First-principles data

crystal & symmetry & measured & theory & result \\
\hline
CuAcSi3 & I4mm, No. 107 & - & GGA-PBEsol & volume 18.2 Å³ per atom \\
ZnLi2Ge & F-43m, No. 216 & - & r²SCAN & calculated band gap 0.29 eV \\
SnKAs & P63mc, No. 186 & volume = 31.21 Å³/atom (diffraction) & r2SCAN+rVV10 & volume 31.0 Å³ per atom \\
LiPH2S2 & C2/m, No. 12 & - & r2SCAN+D4 & lowest optical vibration at Γ 70 cm⁻¹; highest vibration at Γ, with the longitudinal shift 2404 cm⁻¹ \\
LaCoGeSi2 & I4mm & - & r²SCAN & density 6.26 g/cm³; energy above competing phases 44 meV/atom; cohesive energy 4.98 eV/atom; states at Fermi level 0.36 per eV per atom \\
GaRbSiF6 & F-43m, No. 216 & - & r2SCAN+rVV10 & density 3.64 g/cm³; energy above competing phases 70 meV/atom; cohesive energy 4.60 eV/atom \\
ZnLi2Ge3 & P3m1, No. 156 & - & r²SCAN & share of sunlight that a flat surface absorbs 53 %; plasmonic quality −ε1/ε2 at 300 nm 0.49; reflectance at 300 nm 64 %; transmittance of daylight through a film 10 nm thick 15 %; contrast of the reflectance between polarisations at 300 nm 6 points \\
TiMo & Fd-3m & - & GGA-PBEsol & density 7.73 g/cm³; states at Fermi level 1.60 per eV per atom \\